DFT results

## trigonal Zr3Se4Te2 (space group P-3m1, trigonal)
r²SCAN+D3(BJ) results
formation energy: -1.40 eV per atom

## trigonal SnGe (space group P3m1, trigonal)
r2SCAN results
lowest optical phonon at the zone centre (negative if imaginary): 37.06 cm⁻¹

## Hf3TaN3 (space group R3m), on the lattice of Hf3ZrN3
r2SCAN results
lowest optical phonon at the zone centre (negative if imaginary): 58.33 cm⁻¹

## hexagonal NbRuSi (space group P-6m2, hexagonal)
rev-vdW-DF2 results
density of states within about 0.2 eV of the Fermi level: 0.535 states/eV per atom
mean Fermi velocity: 5.305 10⁵ m/s

## V6PtZn (space group Pm-3)
r²SCAN+D3(BJ) results
formation energy: -0.27 eV per atom

## tetragonal GaP (space group I4mm, tetragonal)
PBEsol results
bulk modulus: 88 GPa
experiment: GaP (zincblende, F-43m): bulk modulus 88 GPa

## rhombohedral MgCdZn3S5 (space group R3m, rhombohedral)
PBEsol results
static dielectric constant: 8.8

## tetragonal SiGe3 (space group I-42d, tetragonal)
PET-OMAD-S (machine-learned potential) results
volume: 22.0 Å³ per atom

## Hg2WO4 (space group C2/c)
r2SCAN results
mean distance from Hg to its 4 nearest neighbours: 2.469 Å

## cubic MnCd3Te4 (space group P-43m, cubic)
PET-OMat-S (machine-learned potential) results
remark: not the ground state
volume: 35.0 Å³ per atom

## monoclinic SiGe5P6 (space group Cm, monoclinic)
r2SCAN results
remark: doubtful: it includes the strain energy of another functional's geometry
formation energy: -0.03 eV per atom

## monoclinic Ta2V4N3 (space group C2/m, monoclinic)
r²SCAN+SOC results
volume: 11.4 Å³ per atom

## Ti3Ag (space group Pm-3n)
EAM (force field) results
volume: 18.3 Å³ per atom
experiment: Ti3Ag (P4/mmm): volume 17.31 Å³/atom (diffraction)

## trigonal Ca2YS3 (space group P-3m1, trigonal)
r2SCAN results
lattice constant a: 3.961 Å
lattice constant c: 9.813 Å
density: 3.303 g/cm³
mean distance to the nearest neighbour: 2.801 Å

## monoclinic CuInSn (space group P2/m, monoclinic)
PBEsol results
mean distance to the nearest neighbour: 2.783 Å
lattice constant a: 6.450 Å
lattice constant b: 3.012 Å
lattice constant c: 6.505 Å
mean distance from the Cu site to its 11 nearest neighbours: 2.852 Å

## monoclinic Au2SbSe (space group Cm, monoclinic)
PET-OMAD-S (machine-learned potential) results
volume: 21.4 Å³ per atom

## orthorhombic TiTaCo2Si2 (space group Amm2, orthorhombic), ε_biax = -2.4% in the (010) plane
PET-OMat-S (machine-learned potential) results
lowest optical phonon at the zone centre (negative if imaginary): 102.3 cm⁻¹

## tetragonal TaNi2B2 (space group I4/mmm, tetragonal)
SevenNet-l3i5 (machine-learned potential) results
elastic constant C44: 110.7 GPa
Poisson's ratio (Hill average): 0.329
longitudinal speed of sound in a polycrystal: 6.052 km/s
transverse speed of sound in a polycrystal: 3.053 km/s
elastic Debye temperature: 476.4 K

## orthorhombic Y2Au2Zn (space group Cmmm, orthorhombic)
PET-MAD-S 1.6 (machine-learned potential) results
bulk modulus: 78 GPa

## tetragonal Pt4Pd6LiNi (space group I4/mmm, tetragonal)
PBEsol results
formation energy: -0.08 eV per atom

## tetragonal LaY4Cd (space group P4/mmm, tetragonal)
optB86b-vdW results
volume: 30.2 Å³ per atom

## monoclinic K2CrOCl5 (space group Cm, monoclinic)
vdW-DF-cx results
remark: doubtful
hole mass (harmonic mean over directions): 8.001 m_e

## cubic Ru4NiPt3P4 (space group P-43m, cubic)
r2SCAN results
remark: doubtful
density of states within about 0.4 eV of the Fermi level: 0.485 states/eV per atom

## tetragonal MgCu2HfTe4 (space group I-42m, tetragonal)
LDA results
computed band gap: 0.88 eV

## trigonal LiSrTlCl6 (space group P312, trigonal)
MACE-MPA-0 (machine-learned potential) results
remark: without LO-TO splitting
highest zone-center phonon frequency: 220 cm⁻¹

## rhombohedral La2ScAlO6 (space group R-3, rhombohedral)
PBEsol results
volume: 11.9 Å³ per atom

## trigonal K3Ta2NbO9 (space group P-3m1, trigonal)
HSE06 results
computed band gap: 3.24 eV

## rhombohedral C2BiSbO6 (space group R3m, rhombohedral)
optPBE-vdW results
mean electron effective mass: 0.40 electron masses

## Y6BiO12 (space group R-3), -2.4% uniaxial strain along [0001]
LDA (VWN) results
computed band gap: 0.00 eV

## rhombohedral Sn2Si3C4Ge (space group R3m, rhombohedral), under 1.5 GPa
r2SCAN results
volume: 14.3 Å³ per atom

## hexagonal Zr4C2AsSe (space group P-6m2, hexagonal)
r²SCAN+SOC results
volume: 16.5 Å³ per atom

## hexagonal Y3LiAl3Ge2 (space group P-62m, hexagonal)
PBEsol results
density of states within about 0.2 eV of the Fermi level: 0.398 states/eV per atom